Computed values

Co in Fm-3m, -1% uniaxial strain along [001] by MGGAC -> density of states within about 0.2 eV of the Fermi energy 0.590 states/eV per atom, mean carrier speed at the Fermi energy 5.457 10⁵ m/s, spin polarization around the Fermi energy -57.96 %, maximum site-projected spin moment 1.886 μB; vs measured: Co (cubic close-packed (fcc), nanocrystalline, Fm-3m): ordered moment = 1.8 μB (film, 21.6 nm, for Co, 300 K, SQUID magnetometry)
Sc₃HfAg₄ in P4/mmm by DFT (r2SCAN) -> density of states within about 0.2 eV of the Fermi energy 0.898 states/eV per atom, Hill shear modulus 28.96 GPa, E_VRH 78.85 GPa, elastic modulus C11 109.4 GPa, elastic modulus C12 87.62 GPa, elastic modulus C13 84.42 GPa
TiNiCu₂ in P2₁/m by SCAN -> density of states within about 0.2 eV of the Fermi energy 0.584 states/eV per atom
Pt2Ni3Al5 in C2/m by hybrid DFT (HSE06) -> density of states within about 0.2 eV of the Fermi energy 0.282 states/eV per atom
W2CoAg in Pmm2, at 6 GPa by mTASK -> density of states within about 0.2 eV of the Fermi energy 0.704 states/eV per atom, mean carrier speed at the Fermi energy 3.644 10⁵ m/s
La₄Al₂O in I4/mmm, shear strain of +1.2% between the [110] and [001] directions by DFT (PBEsol) -> density of states within about 0.2 eV of the Fermi energy 0.961 states/eV per atom, E(ε) − E(0) 0.044 meV atom⁻¹, shear component of the stress tensor 0.036 GPa
lithium persulfide (LiS) in F-43m by WC -> density of states within about 0.2 eV of the Fermi energy 1.463 states/eV per atom, mean carrier speed at the Fermi energy 2.754 10⁵ m/s
ordered Sn₀.₆Ge₀.₄ in Imm2, under uniaxial strain of -0.5% in the [001] direction by DFT (r2SCAN) -> density of states within about 0.2 eV of the Fermi energy 0.056 states/eV per atom, E(ε) − E(0) 0.159 meV atom⁻¹, uniaxial stress (tension positive) -0.294 GPa
SrRu₂Ga₅ in Immm, shear strain of +3% between the [010] and [100] directions by hybrid DFT (HSE06) -> density of states within about 0.2 eV of the Fermi energy 0.410 states/eV per atom, E(ε) − E(0) 2.523 meV atom⁻¹, shear component of the stress tensor 1.421 GPa
Ti2IrPtCu2Al2 in P-4m2 by SG4 -> density of states within about 0.2 eV of the Fermi energy 0.632 states/eV per atom
ordered Ga₀.₅Al₀.₅Te in I4/mcm, constrained to the GaAlSe₂ lattice by DFT (PBEsol) -> density of states within about 0.2 eV of the Fermi energy 0.060 states/eV per atom
Au₂GeSe₃ in Imm2 by DFT (PBEsol) -> density of states within about 0.2 eV of the Fermi energy 0.287 states/eV per atom
Ca₂LaPt₂PdGa₃ in Amm2, at 6 GPa by hybrid DFT (HSE06) -> density of states within about 0.2 eV of the Fermi energy 0.429 states/eV per atom
γ′-U₂Mo by optPBE-vdW -> density of states within about 0.2 eV of the Fermi energy 2.476 states/eV per atom, mean carrier speed at the Fermi energy 1.994 10⁵ m/s
MoPt₂ in Immm, -1% biaxial strain parallel to (010) by optB88-vdW -> density of states within about 0.2 eV of the Fermi energy 0.621 states/eV per atom, mean carrier speed at the Fermi energy 5.374 10⁵ m/s
WZnSi2 in I-4m2 by hybrid DFT (HSE06) -> density of states within about 0.2 eV of the Fermi energy 0.431 states/eV per atom, mean carrier speed at the Fermi energy 5.856 10⁵ m/s
Ti₃Sn in Pm-3m by AM05 -> density of states within about 0.2 eV of the Fermi energy 1.489 states/eV per atom
Zr₂PdSi₂ in P4/mbm by DFT (LDA) (remark: doubtful: the average over energy may be far from the value at the Fermi level itself, and can even change the other way) -> density of states within about 0.2 eV of the Fermi energy 0.417 states/eV per atom
AgCuZn₄ in C2/m by hybrid DFT (HSE06) -> density of states within about 0.2 eV of the Fermi energy 0.170 states/eV per atom
TiZnGa₂ in P4/mmm by DFT (r2SCAN) -> density of states within about 0.2 eV of the Fermi energy 0.260 states/eV per atom, mean carrier speed at the Fermi energy 7.215 10⁵ m/s, Hill shear modulus 75.81 GPa, E_VRH 187.0 GPa, elastic modulus C11 219.5 GPa, elastic modulus C12 62.65 GPa
ZrV₅Cr₂ in I4/mmm by DFT (PBEsol) -> density of states within about 0.2 eV of the Fermi energy 1.577 states/eV per atom, E_VRH 54.22 GPa, elastic modulus C11 282.6 GPa, elastic modulus C12 141.4 GPa, elastic modulus C13 136.6 GPa, elastic modulus C33 272.0 GPa
TiCu₅ in F-43m by BEEF-vdW -> density of states within about 0.2 eV of the Fermi energy 0.713 states/eV per atom
Ni₅PbSi in P4/mmm, constrained to the Ni₅GeSi lattice by hybrid DFT (HSE06) -> density of states within about 0.2 eV of the Fermi energy 0.124 states/eV per atom
ordered Ge₀.₅Si₃.₅C in Imm2, at 3 GPa by hybrid DFT (HSE06) -> density of states within about 0.2 eV of the Fermi energy 0.176 states/eV per atom
Ru₃IrNiAl₅ in P4mm by DFT (PBEsol) -> density of states within about 0.2 eV of the Fermi energy 0.512 states/eV per atom, Hill shear modulus 115.8 GPa, E_VRH 294.4 GPa, elastic modulus C11 338.0 GPa, elastic modulus C12 157.2 GPa, elastic modulus C13 144.1 GPa
WCo₅Pd₂ in Fmmm by DFT (r2SCAN) -> density of states within about 0.2 eV of the Fermi energy 1.106 states/eV per atom, spin polarization around the Fermi energy -53.44 %, maximum site-projected spin moment 1.677 μB
MoIr₅Si₄ in P4/mmm by rev-vdW-DF2 -> density of states within about 0.2 eV of the Fermi energy 0.446 states/eV per atom
Cu₂CrGeSe₄ in I-42m, constrained to the Cu₂CrSiSe₄ lattice by DFT (PBEsol) -> density of states within about 0.2 eV of the Fermi energy 0.434 states/eV per atom, spin polarization around the Fermi energy 73.51 %, maximum site-projected spin moment 3.401 μB
NiPt₃Te₄ in Fmmm, +1% biaxial strain parallel to (001) by hybrid DFT (HSE06) -> density of states within about 0.2 eV of the Fermi energy 0.069 states/eV per atom
Zr₃Ir₂PdGaAl₂ in Amm2, constrained to the Ti₃Ir₂PdGaAl₂ lattice by DFT (PBEsol) -> density of states within about 0.2 eV of the Fermi energy 0.442 states/eV per atom
Fe₂NiZnN in P4/mmm by DFT (PBEsol) -> density of states within about 0.2 eV of the Fermi energy 0.753 states/eV per atom, spin polarization around the Fermi energy -21.17 %, Hill shear modulus 95.20 GPa, E_VRH 246.1 GPa, elastic modulus C11 379.6 GPa, elastic modulus C12 85.63 GPa
Ir₃Al in I4/mcm by DFT (PBEsol) -> density of states within about 0.2 eV of the Fermi energy 0.781 states/eV per atom